{"formula": "CsIO3", "sg": "R3m", "xc": "HSE06", "ΔHf [eV atom⁻¹]": -0.90, "observed": "CsIO3 (phase not stated): formation enthalpy = -525.9 kJ/mol, or -1.09 eV/atom (298 K)"}
{"formula": "HoIr2", "sg": "Fd-3m", "xc": "r2SCAN+rVV10", "cell volume per atom [Å^3/atom]": 17.4, "observed": "volume = 17.51 Å³/atom (diffraction)"}
{"formula": "Cs2AgBiBr6", "sg": "Fm-3m", "xc": "r2SCAN0", "computed electronic band gap [eV]": 3.07, "observed": "band gap = 2.22 eV (cubic double perovskite, powder, UV-Vis absorption)"}
{"formula": "CsInCl3", "sg": "I4/m", "xc": "PBE", "ΔHf [eV atom⁻¹]": -1.50}